HSE06@PBE predicts that NaBiO2 [R-3m] has a calculated band gap of 1.17 eV.
r2SCAN predicts that tetragonal LuNi2Si2 (lutetium nickel silicide) [I4/mmm] (-1% biaxial strain in the (001) plane) has a unit-cell edge length a of 3.851 angstrom, a lattice parameter c of 9.527 angstrom, a ρ_calc of 8.193 g/cm³, a mean nearest-neighbour distance of 2.408 angstrom, a distance from silicon to the closest atom in its first coordination shell of 2.268 angstrom and a largest Si–ligand distance in the first coordination shell of 2.368 angstrom.
SevenNet-0 (machine-learned potential) gives orthorhombic MgHfTiO5 (magnesium hafnium titanium oxide) [Amm2] (remark: without LO-TO splitting) a highest-frequency Γ mode without LO–TO splitting of 723 cm⁻¹.
rSCAN predicts that monoclinic ordered Al0.5Ga0.5As0.25P0.25Sb0.5 [Pm] has a V/N of 25.2 A^3/atom.
PBE gives tetragonal ordered Ni3Ge0.5Si0.5 [P4/mmm] (-3% biaxial strain in the (001) plane, other dimensions held) a mean nearest-neighbour distance of 2.429 angstrom, a distance from nickel to the closest atom in its first coordination shell of 2.429 angstrom and a largest Ni–ligand distance in the first coordination shell of 2.499 angstrom.
revPBE predicts that orthorhombic Mo2PtAg intermetallic [Pmm2] (-1.2% uniaxial strain along [010]) has a density of states within about 0.2 eV of the Fermi energy of 0.556 states/eV per atom.
GFN1-xTB (tight binding) predicts that trigonal MoSi3C4 [P3m1] has a wavenumber of the lowest-lying optical phonon at the Brillouin zone centre (negative if imaginary) of 87.24 cm⁻¹.
rigid-ion Morse (force field) gives stishovite (SiO2) [P42/mnm] a K0 of 297 GPa. When it is measured, the bulk modulus is 313 GPa (stishovite (rutile type), fitted with K' = 1.7).
TPSS gives tetragonal ordered TlCl0.5Br0.5 [P4/mmm] (remark: doubtful: it includes the strain energy of another functional's geometry) a total-energy difference E − E(ordered R-3m) of 5.681 meV/atom.
LDA predicts that an atomically thin sheet of SnSe (tin selenide) has a wavenumber of the lowest-lying optical phonon at the Brillouin zone centre (negative if imaginary) of 38.32 cm⁻¹.
PBEsol predicts that monoclinic AuIn4 intermetallic [C2/m] (+0.8% uniaxial strain along [010]) has a density of states within about 0.2 eV of the Fermi energy of 0.403 states/eV per atom, a strain energy per atom of 0.280 meV/atom and a σ (uniaxial, tension positive) of 0.290 GPa.
LDA gives rhombohedral Ta5Mo3 intermetallic [R32] a V/N of 16.8 A^3/atom.
vdW-DF-cx predicts that tetragonal PdAs2 (palladium arsenide) [I4/mmm] (-1.2% biaxial strain in the (001) plane) has a density of states within about 0.2 eV of the Fermi energy of 0.440 states/eV per atom, an average Fermi velocity of 7.513 10⁵ m/s, a strain energy per atom of 1.587 meV/atom and an avg. in-plane stress (+ = tension) of -1.029 GPa.
PET-OMAD-S (machine-learned potential) predicts that PbZn2SeTe2 [Imm2] (remark: without LO-TO splitting) has a highest-frequency Γ mode without LO–TO splitting of 187 cm⁻¹.
AM05 gives orthorhombic Ag2FBr [Amm2] (at 8 GPa) a density of states within about 0.2 eV of the Fermi energy of 0.047 states/eV per atom.
MACE-MPA-0 (machine-learned potential) gives orthorhombic EuH2 (europium hydride) [Pnma] a formation enthalpy of -0.66 eV atom⁻¹.
PET-OMat-S (machine-learned potential) predicts that orthorhombic IrAgCu2 intermetallic [Pmm2] has a V/N of 14.2 A^3/atom.
PBE gives CuAu-I ordered In0.5Ga0.5As [P-4m2] a transverse sound velocity vt of the polycrystalline aggregate of 2.433 km/s and a ΘD (elastic) of 269.8 K.
PBEsol predicts that monoclinic K2BaSnO4 (potassium barium tin oxide) [C2/m] (+3.6% biaxial strain in the (100) plane) has a largest Sn–ligand distance in the first coordination shell of 2.275 angstrom and an εzz (z normal to the (100) plane) of -1.520 %.
MACE-MPA-0 (machine-learned potential) gives tetragonal BaPbTi2O6 (barium lead titanium oxide) [P4/mmm] a V/N of 12.8 A^3/atom.
PBE gives trigonal ZnGeNAs [P3m1] a calculated band gap of 0.00 eV.
r2SCAN gives Cs2PtC2 [P-3m1] an electron band mass of 0.33 m_0.
PBEsol gives orthorhombic TiTa2Si6 (titanium tantalum silicide) [C222] (-0.8% uniaxial strain along [100]) a largest Ta–ligand distance in the first coordination shell of 2.752 angstrom and an avg. transverse strain εT of 0.109 %.
MACE-MPA-0 (machine-learned potential) predicts that orthorhombic KTaO3 (potassium tantalum oxide) [Pnma] (remark: doubtful) has a V/N of 15.7 A^3/atom. Measurements on KTaO3 (Pm-3m) find a volume of 12.69 Å³/atom (298 K, diffraction).
PET-OMAD-S (machine-learned potential) predicts that cubic ordered Sc0.75In0.25N [Pm-3m] has a longitudinal sound speed in the polycrystalline material of 8.314 km/s, a transverse sound velocity vt of the polycrystalline aggregate of 4.987 km/s and a ΘD (elastic) of 727.0 K.
optB88-vdW predicts that tetragonal Pb2ZrTaO6 (lead zirconium tantalum oxide) [P4/mmm] (at 8 GPa) has a density of states within about 0.2 eV of the Fermi energy of 0.425 states/eV per atom.
revPBE gives an atomically thin sheet of Hf3VSe8 (hafnium vanadium selenide) (+1.6% biaxial strain in its plane) (remark: doubtful: the average over energy may be far from the value at the Fermi level itself, and can even change the other way) a density of states within about 0.2 eV of the Fermi energy of 0.505 states/eV per atom.
HSE06 gives cubic perovskite SnSrO3 a calculated band gap of 2.69 eV. Measurements on SnSrO3 (Pnma) find a band gap of 3.9 eV (powder, 295 K, UV-Vis-NIR reflectance).
PBEsol0 predicts that cubic PbSrTi2O6 (lead strontium titanium oxide) [Fm-3m] has a calculated band gap of 3.83 eV. Measurements on Pb0.5Sr0.5TiO3 (alloy) find an optical gap of 3.55 eV (film).
PBEsol predicts that 14H-SiC [P3m1] (-1.6% uniaxial strain along [1-100]) has a directional harmonic mean hole mass ⟨1/mh*⟩⁻¹ of 0.700 m_0, a strain energy per atom of 3.905 meV/atom and a σ (uniaxial, tension positive) of -7.515 GPa. Experiment gives unstrained SiC (alpha, wurtzite, P63mc) a hole mass of 1 m_e (300 K).
PBE gives Cd2HgZnS4 [P3m1] (-0.8% biaxial strain in the (0001) plane) a V/N of 24.5 A^3/atom.
GW (G0W0 from PBE) gives tetragonal GaNO4 [I-4] a calculated band gap of 6.90 eV.